Calculated properties

PBEsol predicts that Cs3FeO4 (I4/mmm, #139) has a maximum atom-resolved spin moment of 2.888 μ_B.

HSE06 predicts that K2H4CoTe2O10 (P-1, #2) has a maximum atom-resolved spin moment of 0.873 μ_B and a median ħω of optical transitions of 4.568 eV.

HSE06 predicts that CdMn2SSe2 (Imm2, #44) (remark: not the ground state) has a maximum atom-resolved spin moment of 4.521 μ_B.

HLE17 gives Rb2UBr6 (Fm-3m) a maximum atom-resolved spin moment of 2.298 μ_B.

LDA (VWN) gives NdSBr (P4/nmm, #129) a maximum atom-resolved spin moment of 3.124 μ_B.

HSE06 predicts that C14H24N2NiO15P4 (C2/c, #15) has a maximum atom-resolved spin moment of 1.746 μ_B.

HSEsol gives TaFeTe2 (P3m1, #156) (spins up-up-down) a maximum atom-resolved spin moment of 2.534 μ_B.

In the lab, CsNiF3 (P63/mmc) shows an ordered moment of 2.26 μB (for Ni, neutron diffraction). LDA predicts that CsNiF3 (cesium nickel trifluoride) (Pm-3m, #221) (remark: not the ground state) has a maximum atom-resolved spin moment of 1.703 μ_B.

TASK predicts that TiFe2Ge (Fm-3m, #225) (on the lattice of HfFe2Ge) (remark: doubtful) has a maximum atom-resolved spin moment of 2.699 μ_B.

r2SCAN+rVV10 gives C18H19I2FeN6O3S2 (Cc) (remark: doubtful: the run may have ended in a false, metastable or unconverged electronic or spin state) a maximum atom-resolved spin moment of 3.833 μ_B.

Measurements on TiMnO3 (R3c) find an ordered moment of 3.9 μB (for Mn, at 2 K, by neutron diffraction). rSCAN predicts that TiMnO3 (R3c, #161) has a maximum atom-resolved spin moment of 4.107 μ_B.

r2SCAN gives ZrMnIrSn (F-43m, #216) (on the lattice of TiMnIrSn) (remark: doubtful) a maximum atom-resolved spin moment of 3.084 μ_B.

PBEsol predicts that TaPtCoZn (F-43m, #216) (remark: not the ground state) has a maximum atom-resolved spin moment of 1.211 μ_B.

r2SCAN gives RbFeO6I (P312, #149) a maximum atom-resolved spin moment of 1.817 μ_B.

As measured, unstrained LiLa2RuO6 (P21/c) has an ordered moment of 2.2 μB (powder, for Ru, neutron diffraction). PBEsol predicts that LiLa2RuO6 (P21/c, #14) (+2% uniaxial strain along [100]) has a maximum atom-resolved spin moment of 1.869 μ_B, a strain-induced change in total energy of 1.915 meV/atom and a σ_uniaxial (tensile > 0) of 2.726 GPa.

PBEsol gives Mn2GeSe4 (I-42m, #121) (-2.4% uniaxial strain along [001]) a maximum atom-resolved spin moment of 3.895 μ_B, a MAE per atom (> 0 for easy axis) of -0.100 meV/atom, a magneto-crystalline anisotropy energy (MAE) per volume (positive values favour an easy axis) of -0.667 MJ/m³, an orbital moment m_orb of the most strongly magnetic element of 0.017 μ_B and a strain-induced change in total energy of 0.846 meV/atom.

r2SCAN gives FeNbGe2 (Pmmn) (spins parallel) a maximum atom-resolved spin moment of 2.830 μ_B.

In the lab, unstrained NiWO4 (P2/c) shows an ordered moment of 2.25 μB (single crystal, for Ni, single-crystal neutron diffraction). LAK gives wolframite nickel(II) tungstate (+1% biaxial strain in the (010) plane) a maximum atom-resolved spin moment of 1.698 μ_B.

PBEsol predicts that CrSnO2 (P63/mmc) (spins parallel) has a maximum atom-resolved spin moment of 2.833 μ_B, a density of states within about 0.4 eV of the Fermi energy of 0.169 states/eV per atom and a spin polarization P close to the Fermi level of 37.96 %.

rVV10 predicts that RhCuF6 (C2/m, #12) (C2/m order with 33% unlike pairs) has a maximum atom-resolved spin moment of 0.871 μ_B and a configurational energy relative to the ordered C2/m structure containing 100% unlike pairs of 15.68 meV/atom.

LDA gives Li2BaCrO4 (I-42m, #121) (spins 90° spiral) a maximum atom-resolved spin moment of 1.666 μ_B and an E − E(FM start) of -1.560 meV per Cr atom.

MN15-L gives defect chalcopyrite cobalt thiogallate (spins parallel) a maximum atom-resolved spin moment of 2.487 μ_B.

Experimentally, MnS2 (pyrite, Pa-3) has an ordered moment of 5 μB (for Mn). HSE06 predicts that MnS2 (manganese disulfide) (P63mc, #186) (spins parallel) has a maximum atom-resolved spin moment of 3.381 μ_B.

HSE06 predicts that KErS2 (P63/mmc) has a maximum atom-resolved spin moment of 2.997 μ_B.

r2SCAN+rVV10 gives cubic perovskite TlNiF3 (-1% biaxial strain in the (110) plane) (remark: doubtful: the result may have an error that comes from the set-up or the analysis) a maximum atom-resolved spin moment of 1.736 μ_B.

r2SCAN gives Cs2MnF6 (cesium hexafluoromanganate(IV)) (P-3m1, #164) (+2% biaxial strain in the (0001) plane) a maximum atom-resolved spin moment of 2.785 μ_B.

HSE06 gives terbium gallium garnet (Tb3Ga5O12) a maximum atom-resolved spin moment of 5.931 μ_B.

sX-LDA gives Ca2VO4 (Pbam, #55) (spins ferromagnetic) a maximum atom-resolved spin moment of 1.134 μ_B.

r2SCAN predicts that Ba2CuWO6 (I4/mmm) has a maximum atom-resolved spin moment of 0.692 μ_B.

LDA (VWN)+U predicts that SrCuCrS3 (P21/m) (spins up-up-down-down) has a maximum atom-resolved spin moment of 2.890 μ_B and an E − E(FM start) of 43.71 meV per Cr atom.

WC gives RbCrSe2 (R-3m, #166) (on the lattice of CsCrSe2) a maximum atom-resolved spin moment of 2.845 μ_B, a MAE per atom (> 0 for easy axis) of 0.010 meV/atom, a magneto-crystalline anisotropy energy (MAE) per volume (positive values favour an easy axis) of 0.061 MJ/m³ and an orbital moment m_orb of the most strongly magnetic element of -0.004 μ_B.

PBEsol predicts that MgMn2GeO6 (R3, #146) (on the lattice of MgMn2SnO6) has a maximum atom-resolved spin moment of 4.199 μ_B.